First-principles data

Crystal & Symmetry & Case & Method & Result & lab value \\
\hline
hexagonal magnesium boron nitride & - & (11-20)-plane biaxial strain: -0.5% & HSE06 & lattice parameter a 3.521 Å; cell length c 15.95 Å; ρ_calc 2.428 g/cm^3; average distance from each atom to its closest neighbor 1.732 Å; min. Mg–1NN distance 2.027 Å; longest Mg bond length in the first coordination shell 2.133 Å & Mg3BN3 (hexagonal, Mg3BN3(I), low-pressure phase, P63/mmc): density 2.4 g/cm³ (calculated from lattice parameters); unstrained Mg3BN3 (P63/mmc): a = 3.545, c = 16.035 Å (diffraction) \\
GaAlB2Sb4 & Pmm2 & - & r2SCAN & lattice parameter a 4.001 Å; b 8.002 Å; cell length c 5.839 Å; ρ_calc 5.377 g/cm^3; average distance from each atom to its closest neighbor 2.422 Å; min. Sb–1NN distance 2.360 Å & - \\
In2GaP2Sb & I-4m2 & - & r2SCAN & lattice parameter a 4.212 Å; cell length c 17.98 Å; ρ_calc 5.029 g/cm^3; average distance from each atom to its closest neighbor 2.539 Å; min. Sb–1NN distance 2.759 Å; longest Sb bond length in the first coordination shell 2.759 Å & - \\
Hg3ZnSe4 & R3m & +1% biaxial strain in the (11-20) plane & r2SCAN & lattice parameter a 4.291 Å; cell length c 42.63 Å; ρ_calc 7.278 g/cm^3; average distance from each atom to its closest neighbor 2.596 Å; min. Hg–1NN distance 2.658 Å; longest Hg bond length in the first coordination shell 2.673 Å & - \\
MnAlSn & Pnma & - & HSE06 & lattice parameter a 6.508 Å; b 3.229 Å; cell length c 8.619 Å; ρ_calc 7.358 g/cm^3; average distance from each atom to its closest neighbor 2.595 Å; min. Mn–1NN distance 2.572 Å & - \\
calcium nitride & P-3m1 & - & HSE06 & lattice parameter a 3.872 Å; cell length c 6.638 Å; ρ_calc 2.857 g/cm^3; average distance from each atom to its closest neighbor 2.414 Å; min. Ca–1NN distance 2.334 Å; longest Ca bond length in the first coordination shell 2.733 Å & Ca3N2 (hexagonal): density 2.63 g/cm³ (290 K) \\
Hf2ZrS2Se4 & C2/m & - & r2SCAN+D3(BJ) & lattice parameter a 13.87 Å; b 3.721 Å; cell length c 8.850 Å; ρ_calc 6.250 g/cm^3; average distance from each atom to its closest neighbor 2.613 Å; angle between the a and c axes of the conventional cell 105.6 degrees & - \\
hafnium titanium sulfide Hf5TiS6 & P-62m & (0001)-plane biaxial strain: -1% & r2SCAN & lattice parameter a 5.794 Å; cell length c 6.840 Å; ρ_calc 9.458 g/cm^3; average distance from each atom to its closest neighbor 2.563 Å; min. S–1NN distance 2.546 Å; longest S bond length in the first coordination shell 2.605 Å & - \\
B2 MgSc & Pm-3m & - & r2SCAN & lattice parameter a 3.597 Å; ρ_calc 2.471 g/cm^3; average distance from each atom to its closest neighbor 3.115 Å; avg. distance from Sc to its 8 NNs 3.115 Å & a = 3.597 Å (experiment quoted from Pearson's Handbook) \\
SnGe2C & R3m & - & r2SCAN & lattice parameter a 3.781 Å; cell length c 18.76 Å; ρ_calc 5.918 g/cm^3; average distance from each atom to its closest neighbor 2.164 Å; avg. NN distance (Ge) 2.186 Å & - \\
SrMgAu2Ga2 & P-3m1 & - & r2SCAN & lattice parameter a 4.466 Å; cell length c 7.434 Å; ρ_calc 8.345 g/cm^3; average distance from each atom to its closest neighbor 2.777 Å & - \\
Ba4SeTe3 & Cmmm & +0.8% biaxial strain in the (001) plane & r2SCAN & lattice parameter a 9.931 Å; b 14.04 Å; cell length c 4.892 Å; ρ_calc 4.925 g/cm^3; average distance from each atom to its closest neighbor 3.457 Å; min. Te–1NN distance 3.486 Å & - \\
intermetallic Ru4CuAl5 & P4/mmm & - & r2SCAN & lattice parameter a 3.010 Å; cell length c 14.58 Å; ρ_calc 7.574 g/cm^3; average distance from each atom to its closest neighbor 2.557 Å & - \\
MgTa2O6 & P42/mnm & - & r2SCAN & lattice parameter a 4.724 Å; cell length c 9.191 Å; ρ_calc 7.807 g/cm^3; average distance from each atom to its closest neighbor 1.990 Å; min. O–1NN distance 1.974 Å; longest O bond length in the first coordination shell 2.105 Å & a = 4.71, c = 9.2 Å (tetragonal, FeTa2O6 type) \\
3R-WS2 & R3m & +3% biaxial strain in the (0001) plane & r2SCAN+D3(BJ) & lattice parameter a 3.266 Å; cell length c 18.28 Å; ρ_calc 7.315 g/cm^3; average distance from each atom to its closest neighbor 2.427 Å; min. W–1NN distance 2.427 Å; longest W bond length in the first coordination shell 2.428 Å & unstrained WS2 (3R, R3m): a = 3.158, c = 18.49 Å, density 7.73 g/cm³ \\
lithium mercury bismuth fluoride LiHgBiF6 & P3 & - & r2SCAN & lattice parameter a 5.789 Å; cell length c 3.792 Å; ρ_calc 8.007 g/cm^3; average distance from each atom to its closest neighbor 2.173 Å; min. F–1NN distance 2.092 Å; longest F bond length in the first coordination shell 2.477 Å & - \\